Computed values

optB88-vdW run on CaPt2P2 (I4/mmm) finished: cell volume per atom = 17.6 Å3/atom
LDA run on cubic Laves phase NaAu2, -1.5% biaxial strain in the (001) plane finished: cell volume per atom = 19.0 Å3/atom [expt.: unstrained NaAu2 (Fd-3m): volume 20.16 Å³/atom (diffraction)]
SevenNet-l3i5 (machine-learned potential) run on PdNiSi2 (No. 31), -0.5% biaxial strain in the (100) plane finished: cell volume per atom = 13.6 Å3/atom
PET-OMAD-S+D3(BJ) (machine-learned potential) run on ordered InP0.25Sb0.75 (No. 8) finished: cell volume per atom = 30.9 Å3/atom
PET-MAD-S 1.6+D3(BJ) (machine-learned potential) run on ordered Ba0.5Sr0.5HfO3 (No. 123) finished: cell volume per atom = 14.1 Å3/atom
PBE+D3(BJ) run on MgTl2As2 (No. 166) finished: cell volume per atom = 26.7 Å3/atom
rSCAN run on Be5Fe2Al4 (No. 12), +2.4% biaxial strain in the (001) plane finished: cell volume per atom = 11.5 Å3/atom
PBE run on Ba4FeNiO8 (No. 7) finished: cell volume per atom = 17.1 Å3/atom
MACE-MPA-0 (machine-learned potential) run on ordered Ga0.25Al0.75N (No. 166), +1.5% biaxial strain in the (11-20) plane finished: cell volume per atom = 8.9 Å3/atom
GFN1-xTB (tight binding) run on Ti8C5 (No. 166) finished: cell volume per atom = 11.8 Å3/atom
PBE run on α-GeTe (R3m) finished: cell volume per atom = 28.2 Å3/atom [expt.: GeTe (Fm-3m): volume 27.16 Å³/atom (diffraction)]
rev-vdW-DF2 run on PbGeCO (No. 156) finished: cell volume per atom = 16.3 Å3/atom
SevenNet-l3i5 (machine-learned potential) run on NaLaHf2O6 (No. 121), +1% uniaxial strain along [001] finished: cell volume per atom = 13.6 Å3/atom
revTPSS run on rock-salt RbBr, at 1 GPa finished: cell volume per atom = 40.0 Å3/atom [expt.: RbBr (Fm-3m) at ambient pressure: volume 40.65 Å³/atom (diffraction)]
SevenNet-0 (machine-learned potential) run on NaCu3O2 (No. 166) finished: cell volume per atom = 14.7 Å3/atom
PBE run on Zr3VN4 (No. 221), +1% biaxial strain in the (001) plane finished: cell volume per atom = 11.7 Å3/atom
PBE run on Pb4CdSnTe6 (No. 164) finished: cell volume per atom = 33.8 Å3/atom
PBEsol run on In2CS (No. 156) finished: cell volume per atom = 20.6 Å3/atom
PET-OMAD-S (machine-learned potential) run on Hf3GeO8 (No. 47) finished: cell volume per atom = 10.2 Å3/atom
PET-MAD-S 1.6 (machine-learned potential) run on TaN (No. 194) finished: cell volume per atom = 10.7 Å3/atom [expt.: volume 9.89 Å³/atom (diffraction)]
SevenNet-l3i5 (machine-learned potential) run on AgCuHgI4 (P222), +0.8% biaxial strain in the (100) plane finished: cell volume per atom = 38.1 Å3/atom
rev-vdW-DF2 run on ordered Si0.5Ge2.5C (No. 156) finished: cell volume per atom = 16.8 Å3/atom
PET-OMat-S (machine-learned potential) run on NbWTi2O8 (No. 6), +1.2% biaxial strain in the (100) plane finished: cell volume per atom = 11.6 Å3/atom
PBEsol run on ScAlIn2O6 (No. 146), -1.2% biaxial strain in the (10-10) plane finished: cell volume per atom = 11.1 Å3/atom